With DFT-LDA, we obtain for SrPbRu2O6 (space group No. 121) a density of electronic states g(E) within roughly 0.2 eV on either side of the Fermi level of 0.674 states/eV per atom, a spin polarization near E_F of -21.85 % and a largest local magnetic moment (spin contribution) of 0.954 Bohr magnetons.
With HSEsol, we obtain for Co3O4 (space group No. 227) a calculated direct band gap of 2.991 eV and a largest local magnetic moment (spin contribution) of 2.419 Bohr magnetons. As measured, it has an ordered moment of 3.25 μB (for Co, 4.2 K, Co2+ site).
Calculations on hexagonal FeGe (spin polarization neglected) with DFT-LDA (remark: doubtful) yield a density of electronic states g(E) within roughly 0.4 eV on either side of the Fermi level of 1.485 states/eV per atom.
With r2SCAN+rVV10, we obtain for bct Sn (space group I4/mmm) a density of electronic states g(E) within roughly 0.4 eV on either side of the Fermi level of 0.516 states/eV per atom.
With r2SCAN+rVV10, we obtain for In8WSSe6 (space group P3m1) (at 1 GPa) a density of electronic states g(E) within roughly 0.4 eV on either side of the Fermi level of 0.234 states/eV per atom.
Calculations on CsReS4 (space group I41/amd) with DFT (PBE) yield a crystal density of 3.388 g cm⁻³, an average nearest-neighbour interatomic distance of 2.441 Å, a lattice parameter along the a axis of 6.789 Å, a cell parameter along the c axis of 19.03 Å and a mean radius of the first coordination shell around the sulfur site of 2.155 Å.
Calculations on K2Bi2Co2O7 (space group No. 12) with PBE+U yield a largest local magnetic moment (spin contribution) of 2.940 Bohr magnetons.
Calculations on Ce2Li3Ag (space group No. 166) with DFT (PBEsol) yield a crystal density of 5.480 g cm⁻³, an average nearest-neighbour interatomic distance of 2.869 Å, a lattice parameter along the a axis of 5.351 Å, a cell parameter along the c axis of 14.99 Å and an average Ce-site bond length (16 nearest neighbors) of 3.331 Å.
Calculations on BaPbHf2O6 (space group No. 8) with DFT (PBEsol) (remark: doubtful: it relaxed to a cell whose proportions differ from the given one's by over 8%; without LO-TO splitting) yield an ω_max(Γ) of 737 cm⁻¹.
With LAK, we obtain for TaNbN (space group No. 129) a density of electronic states g(E) within roughly 0.2 eV on either side of the Fermi level of 0.508 states/eV per atom.
With HSE06@PBE, we obtain for BaPbZr2O6 (space group No. 123) (at a pressure of 9 GPa) a calculated electronic band gap of 4.96 eV.
With HSE06@PBE, we obtain for K6ZnTe4 (space group No. 186) a calculated direct band gap of 2.296 eV.
With DFT (PBEsol), we obtain for WFe (space group No. 65) (+2% uniaxial strain parallel to [001]) a density of electronic states g(E) within roughly 0.4 eV on either side of the Fermi level of 0.800 states/eV per atom, a largest local magnetic moment (spin contribution) of 1.968 Bohr magnetons, a strain-induced change in total energy of 4.229 meV per atom and a uniaxial stress (tension positive) of 5.109 GPa.
With PW91, we obtain for TiCoCu2 (space group Pmmm) (remark: doubtful: it includes the strain energy of another functional's geometry) a ΔH_f of -0.01 eV per atom.
With PET-OMAD-S+D3(BJ) (machine-learned potential), we obtain for Cd2ZnSe3 (space group No. 44) a bulk modulus K of 59 GPa.
Calculations on MgScSe2I (space group No. 119) with DFT-LDA yield a lowest ω_opt(Γ) (< 0 if imaginary) of 13.55 cm⁻¹.
Calculations on zircon-type YAsO4 (+1.6% [100] uniaxial strain, lateral dimensions fixed) with DFT (PBE) (remark: without LO-TO splitting) yield an ω_max(Γ) of 825 cm⁻¹. Measurements on unstrained YAsO4 (I41/amd) find a highest zone-centre phonon of 896 cm⁻¹ (Raman).
With HSEsol, we obtain for ordered Ga0.75Al0.25As (space group No. 156) (+0.75% uniaxial strain parallel to [0001]) a calculated direct band gap of 1.343 eV. In the lab, Ga0.75Al0.25As (alloy, F-43m) shows a band gap of 1.81 eV (film, 300 K, direct, reflectivity).
With HSE06 hybrid DFT, we obtain for ScGaN2 (space group P3m1) (at 3 GPa) a calculated electronic band gap of 3.25 eV.
Calculations on Cs3Mn2CrF12 (space group No. 38) with DFT (PBEsol) yield a density of electronic states g(E) within roughly 0.4 eV on either side of the Fermi level of 0.149 states/eV per atom, a spin polarization near E_F of 99.90 % and a largest local magnetic moment (spin contribution) of 3.160 Bohr magnetons.
Calculations on Ir2ZnSi2 (space group No. 164) with PET-MAD-S 1.6 (machine-learned potential) yield a ΔH_f of -0.53 eV per atom.
Calculations on Cu4NBr (space group No. 215) with DFT (PBEsol) yield a ΔH_f of 0.38 eV per atom.
Calculations on KSbO3 (space group Pnma) (+1.2% biaxial strain in the (100) plane) with HSE06@PBE (remark: doubtful: a single step from semilocal orbitals may not be sound here) yield a calculated electronic band gap of 0.51 eV.
Calculations on InGa2Al3P6 (space group No. 6) (+1.5% biaxial (010) strain at constant perpendicular cell length) with GLLB-SC yield a harmonic mean of the directional hole effective masses of 0.358 m₀.